DFT results

HSE predicts that CuRu5Pt2Zn2 in #5 has a calculated band gap of 0.0 eV.
HSE predicts that Co2Ni3Ru3Ge2Si6 in #1 has a calculated band gap of 0.0 eV.
HSE gives an isolated sheet of TlCuSe in #129 (2 layers) a calculated band gap of 0.8 eV. Experimentally, TlCuSe (P4/nmm) has a band gap of 0.56 eV (polycrystal, doped, Arrhenius fit of Hall carrier density).
HSE gives a (110)-oriented TaPt surface in #129 (9.4 Å film) a calculated band gap of 0.0 eV. As measured, bulk TaPt (phase not stated) has a band gap of 0 eV (a metal, no gap).
DD-r2SCANH gives Rb3K2LiBi2 in #166 a calculated band gap of 1.1 eV.
GAM predicts that PbSn2SSe2 in #69 (remark: doubtful: the gap is so narrow that the bands may be crossed or inverted) has a calculated band gap of 0.1 eV.
GGA-PBEsol gives Nb2Rh2AsP in #11 a calculated band gap of 0.0 eV.
r²SCAN gives a (100)-oriented Pt8Ni surface in #139 (12.3 Å film) a calculated band gap of 0.0 eV.